First-principles data

- ZnTe in F-43m: DFT (PBEsol) (remark: doubtful) ⟨ε∞⟩ 9.125, mean long-wavelength refractive index 3.021; vs experiment: electronic permittivity = 7.28 (300 K), refractive index = 2.79 (at 1064 nm)
- Ba₂ZnMoO₆ in Fm3̄m, at a pressure of 16 GPa: DFT (PBE) ⟨ε∞⟩ 5.379, mean long-wavelength refractive index 2.319, double refraction (ne − no) 0.000
- c-sodium tetraselenophosphate: DFT (PBEsol) (remark: doubtful) ⟨ε∞⟩ 5.273, mean long-wavelength refractive index 2.296
- Pb₂AlNbO₆ in P4/mmm, biaxially strained by -1% in the (001) plane: DFT (PBE) (remark: doubtful) ⟨ε∞⟩ 7.011
- InAlN₂ in P3m1, biaxially strained by +1% in the (112̄0) plane: DFT (PBEsol) (remark: doubtful) ⟨ε∞⟩ 6.532
- Cd₃F₂Br₂Cl₂ in Fmmm, +2% strain along the [010] axis, no transverse cell relaxation: DFT (PBEsol) ⟨ε∞⟩ 3.128
- B₂NP in P6̄m2: r2SCAN+D4 (remark: doubtful) ⟨ε∞⟩ 10.74, mean long-wavelength refractive index 3.277
- PbHgSeTe in P6₃mc, biaxially strained by +2.4% in the (0001) plane: PBE+D3(BJ) (remark: doubtful) ⟨ε∞⟩ 14.03, mean long-wavelength refractive index 3.745
- Tl₂Te₅ in I4/m: DFT (PBE) (remark: doubtful) ⟨ε∞⟩ 21.93, mean long-wavelength refractive index 4.683
- hafnium orthosilicate in F4̄3m: DFT (PBEsol) ⟨ε∞⟩ 2.235, mean long-wavelength refractive index 1.495, double refraction (ne − no) 0.000; vs experiment: HfSiO4 (phase not stated): electronic permittivity = 3.8
- SnPtS₂Se₂ in Pm: PBE+D3(BJ) (remark: doubtful) ⟨ε∞⟩ 16.74, mean long-wavelength refractive index 4.092
- SnSi₄C₅ in Imm2, biaxially strained by -1% in the (001) plane: DFT (PBEsol) (remark: doubtful) ⟨ε∞⟩ 7.676, mean long-wavelength refractive index 2.771
- K₅AgS₃ in P6̄2m, +3% (0001) biaxial strain, out-of-plane dimension fixed: DFT (PBEsol) (remark: doubtful) ⟨ε∞⟩ 4.021, mean long-wavelength refractive index 2.005
- rhombohedral barium titanium oxide in R3m, biaxially strained by -3% in the (0001) plane: DFT (PBEsol) ⟨ε∞⟩ 6.339, mean long-wavelength refractive index 2.518, double refraction (ne − no) -0.026; vs experiment: unstrained BaTiO3 (P4mm): electronic permittivity = 5.8 (square of refractive index), refractive index = 2.4 (average); unstrained BaTiO3 (tetragonal, P4mm): size of the birefringence = 0.055 (single crystal, at 589 nm, 298 K, optically negative, nc < na)
- TeSe₅ in P1, ε_[001] = -3%, uniaxial: DFT (PBEsol) (remark: doubtful) ⟨ε∞⟩ 29.63, mean long-wavelength refractive index 5.443
- 1T-SnSSe: PBE+D3(BJ) (remark: doubtful) ⟨ε∞⟩ 10.19, mean long-wavelength refractive index 3.193
- barium triselenide in P4̄2₁m: DFT (PBEsol) (remark: doubtful) ⟨ε∞⟩ 9.524, mean long-wavelength refractive index 3.086
- tetragonal lithium indate: DFT-LDA ⟨ε∞⟩ 4.453, mean long-wavelength refractive index 2.110, double refraction (ne − no) -0.015
- MgHgS2 in P-4m2, -3.6% biaxial strain in the (001) plane: DFT (PBEsol) (remark: doubtful) ⟨ε∞⟩ 6.427, mean long-wavelength refractive index 2.535
- GaAl2Sb3 in Imm2, +0.75% uniaxial strain along [010]: DFT (PBEsol) (remark: doubtful) ⟨ε∞⟩ 14.07, mean long-wavelength refractive index 3.751
- rutile titania in P4₂/mnm, ε_[001] = +2.4%, uniaxial: DFT (PBEsol) ⟨ε∞⟩ 8.146, mean long-wavelength refractive index 2.854; vs experiment: unstrained TiO2 (rutile, P42/mnm): electronic permittivity = 7.37 (weighted mean over directions), refractive index = 2.7 (pigment)
- CdZn₂SSe₂ in P3m1: r2SCAN meta-GGA ⟨ε∞⟩ 6.103
- K₅AgSe₃ in P6̄2m, biaxially strained by +0.75% in the (0001) plane: DFT (PBEsol) (remark: doubtful) ⟨ε∞⟩ 4.338, mean long-wavelength refractive index 2.083
- zinc(II) oxide, applied [112̄0]–[0001] shear of +4.5%: DFT-LDA (remark: doubtful) ⟨ε∞⟩ 5.302; vs experiment: unstrained ZnO (P63mc): electronic permittivity = 3.7
- K₅NaSe₃ in P6̄2m: DFT (PBEsol) (remark: doubtful) ⟨ε∞⟩ 4.010, mean long-wavelength refractive index 2.002
- Al₅P₃As₂ in I4̄m2, biaxially strained by -2.25% in the (110) plane: DFT (PBEsol) (remark: doubtful) ⟨ε∞⟩ 8.738, mean long-wavelength refractive index 2.956
- orthorhombic perovskite barium zirconium trisulfide: r2SCAN meta-GGA (remark: doubtful) ⟨ε∞⟩ 6.614, mean long-wavelength refractive index 2.572
- Ga₃P₂As in P3m1: DFT (PBEsol) (remark: doubtful) ⟨ε∞⟩ 11.65
- zinc(II) selenide: DFT (PBE) (remark: doubtful) ⟨ε∞⟩ 7.385; vs experiment: electronic permittivity = 6.2 (zincblende, 300 K)
- wurtzite gallium(III) phosphide in P6₃mc, biaxially strained by +0.75% in the (0001) plane: DFT (PBEsol) (remark: doubtful) ⟨ε∞⟩ 10.46, mean long-wavelength refractive index 3.234; vs experiment: unstrained GaP (F-43m): refractive index = 3.02; unstrained GaP (zincblende, F-43m): electronic permittivity = 9.11 (300 K, derived from refractive index data)
- LiCuS in P6₃/mmc, +3% (0001) biaxial strain, out-of-plane dimension fixed: DFT (PBE) (remark: doubtful) ⟨ε∞⟩ 9.677, mean long-wavelength refractive index 3.111
- PbCd₂SSe₂ in P3̄m1: DFT (PBE) (remark: doubtful) ⟨ε∞⟩ 14.15, mean long-wavelength refractive index 3.762